- Rb2TlRuF6 in Fm-3m: DFT-PBEsol average volume per atom 18.8 Å³ per atom
- MgHg2S3 in Cm, atomic ordering with Imm2 symmetry: PET-OMAD-S (machine-learned potential) average volume per atom 24.3 Å³ per atom
- Ti2VPt in Ama2: DFT (r2SCAN) average volume per atom 15.0 Å³ per atom
- CSe2 (carbon diselenide) in P4_2/mnm, pressure: 0.5 GPa: DFT (LDA) average volume per atom 25.6 Å³ per atom
- Mn2P (dimanganese phosphide) in P6_3/mmc: DFT-PBEsol (remark: doubtful: it relaxed to a cell whose proportions differ from the given one's by over 8%) average volume per atom 10.9 Å³ per atom; vs observed: Mn2P (P-62m): volume = 12.26 Å³/atom (diffraction)
- CoPtSe4 in P2/m: r2SCAN+rVV10 average volume per atom 19.0 Å³ per atom
- Ti7AlN2 in Fm-3m: DFT (r2SCAN) average volume per atom 14.2 Å³ per atom
- Hf2Mo3N4 in P-3m1: r2SCAN-L average volume per atom 11.6 Å³ per atom